Computed values

| compound | symmetry | system | functional | remark | result | observed |
|---|---|---|---|---|---|---|
| K2NaNbSe4 | I-42m | - | PET-MAD-S 1.6 (machine-learned potential) | without LO-TO splitting | highest-frequency Γ mode without LO–TO splitting 308 1/cm | - |
| Au2Br4LiNa | P2/m | - | LDA | - | calculated E_g 2.40 eV | - |
| Cd6SSe2Te3 | Pmm2 | point defect As_Se, 1 in 4 | HSE06 | doubtful | total spin moment per cell 0.000 Bohr magnetons; largest local magnetic moment (spin contribution) 0.000 Bohr magnetons | - |
| GdP5 | P2_1/m | - | r2SCAN | - | calculated widest DOS gap near the Fermi level E_F 0.221 eV; calculated electronic gap between occupied and empty levels 0.221 eV | - |
| AgGa2LiS4 | I-4 | - | rSCAN | doubtful | hole eff. mass (directional harmonic avg.) 1.804 m_e | - |
| FeSe2Tl | C2/m | - | r2SCAN | not the ground state; doubtful | unit cell dimension a 12.02 Å; cell parameter along the b axis 5.251 Å; c 7.061 Å; calculated density 7.081 g/cm³; average nearest-neighbor distance 2.464 Å; β angle of the conventional unit cell 118.3 degrees | a = 11.968, b = 5.48, c = 7.095 Å (powder X-ray diffraction, on the paper's own axes) |
| CaPS3 | C2/m | isolated sheet, 1 layer | MS-B86bl | doubtful: it includes the strain energy of another functional's geometry | ΔE_f -1.05 eV atom⁻¹ | - |
| AuBaCu | P-6m2 | point defect Ag_Au, 1 in 8 | LDA | doubtful | density of electronic states g(E) within roughly 0.4 eV on either side of the Fermi level 0.394 states/eV per atom | - |
| B2 InRh | - | point defect Sb_In, 1 in 16 | r2SCAN | - | unit cell dimension a 3.208 Å; average bond length at the dopant site (8 nearest neighbors) 2.705 Å; atomic volume change ΔΩ/Ω_0 0.344 % | - |
| A15 V3Pt | Pm-3n | - | rSCAN | - | density of electronic states g(E) within roughly 0.4 eV on either side of the Fermi level 1.167 states/eV per atom | - |
| Ca2CdI6 | C2/m | isolated sheet, 2 layers | rVV10 | - | ionisation energy 6.63 eV | - |
| Ba3Mg8Sr | R3m | neutral point defect V_Sr, 48-atom cell, from the pure elements | r2SCAN | doubtful: it includes the strain energy of another functional's geometry | formation enthalpy 1.62 eV | - |